r²SCAN gives Rb2ClF·2H2O (Pmm2, No. 25) a total magnetic moment per atom of 0.0 μB per atom.

r²SCAN predicts that Fe4 Hg1 Mn1 (Cmcm, No. 63) (remark: the magnetic order is undecided) has a total magnetic moment per atom of 2.4 μB per atom.

r2SCAN+D4 gives ZnTa2S6 (P-31m) a total magnetic moment per atom of 0.0 μB per atom.

r²SCAN gives Ba3 Ga3 Ge2 Nb1 O14 (P321, No. 150) a total magnetic moment per atom of 0.0 μB per atom.

r²SCAN predicts that Li8SrPb3Ge4S16 (I-4m2) has a total magnetic moment per atom of 0.0 μB per atom.

r²SCAN gives La2 N4 Th1 Y1 (Imma, No. 74) a total magnetic moment per atom of 0.0 μB per atom.

HSE predicts that Mo1 O3 (Cmcm, No. 63) has a total magnetic moment per atom of 0.0 μB per atom.

r²SCAN gives Ru3 S5 Se1 (P212121, No. 19) a total magnetic moment per atom of 0.0 μB per atom.

r2SCAN+U predicts that schafarzikite (FeSb2O4) has a total magnetic moment per atom of 0.0 μB per atom.

r2SCAN+rVV10 predicts that As3 Nd2 Se1 (P21/m, No. 11) (remark: 4f moments left out) has a total magnetic moment per atom of 0.0 μB per atom.

r²SCAN gives Pd6 Sn1 Th1 (Fm-3m, No. 225) a total magnetic moment per atom of 0.0 μB per atom.

r²SCAN gives Ni12 Si1 Zn3 (Im-3m, No. 229) a total magnetic moment per atom of 0.3 μB per atom.

r2SCAN+rVV10 gives Mg8Hg7TcTe16 (R3m) a total magnetic moment per atom of 0.0 μB per atom.

r²SCAN predicts that Ba1 Cl2 Ga2 Ge2 Mg3 O10 (C2, No. 5) has a total magnetic moment per atom of 0.0 μB per atom.

r²SCAN predicts that Be1 Li1 Sb1 (P63mc, No. 186) has a total magnetic moment per atom of 0.0 μB per atom.

r2SCAN+rVV10 predicts that Cd2 S2 Sb2 Se3 (P63mc, No. 186) has a total magnetic moment per atom of 0.0 μB per atom.

r²SCAN predicts that Ge1 Ti1 (Pnma, No. 62) has a total magnetic moment per atom of 0.0 μB per atom.

r2SCAN+rVV10 gives Ag3Al5S9 (C2) a total magnetic moment per atom of 0.0 μB per atom.

r²SCAN predicts that Fe2MnSn (P4/mmm) has a total magnetic moment per atom of 2.1 μB per atom. Measurements on Fe2MnSn (P63/mmc) find a saturation moment per atom of 1.468 μB (polycrystal, 10 K).

r²SCAN gives Ru14B9 (P63/mmc) a total magnetic moment per atom of 0.0 μB per atom.

r²SCAN predicts that O16 Ti5 Tl12 (I-43m, No. 217) has a total magnetic moment per atom of 0.0 μB per atom.

r²SCAN gives ordered Ba0.5Sr1.5NBr (R-3m, No. 166) a total magnetic moment per atom of 0.0 μB per atom.

r2SCAN+rVV10 predicts that cubic BaCl2 (Fm-3m) has a total magnetic moment per atom of 0.0 μB per atom.

r²SCAN predicts that Co5 O10 Tl2 (P-1, No. 2) has a total magnetic moment per atom of 0.0 μB per atom.

HSE predicts that Cu12 Ge5 Se24 Zn6 Zr1 (C2, No. 5) has a total magnetic moment per atom of 0.0 μB per atom.

r²SCAN predicts that Cu2 Hg2 Zn1 (I4/mmm, No. 139) has a total magnetic moment per atom of 0.0 μB per atom.

r²SCAN predicts that Ge6 In14 S28 Te1 (P-1, No. 2) has a total magnetic moment per atom of 0.0 μB per atom.

r2SCAN+rVV10 gives SrMo3S4 (P-1) a total magnetic moment per atom of 0.0 μB per atom.

r2SCAN+rVV10 predicts that As7 Cs4 Ni3 Ta2 Zn2 (P-4m2, No. 115) has a total magnetic moment per atom of 0.0 μB per atom.

HSE predicts that Cs1 Sc1 Se2 (C2/c, No. 15) has a total magnetic moment per atom of 0.0 μB per atom.

r2SCAN+rVV10 gives Ca3Ni2Ge2Se3 (I4/mmm) a total magnetic moment per atom of 0.0 μB per atom.

HSE06+D3 predicts that ordered MgTe0.8Se0.2 (R3m, No. 160) has a total magnetic moment per atom of 0.0 μB per atom.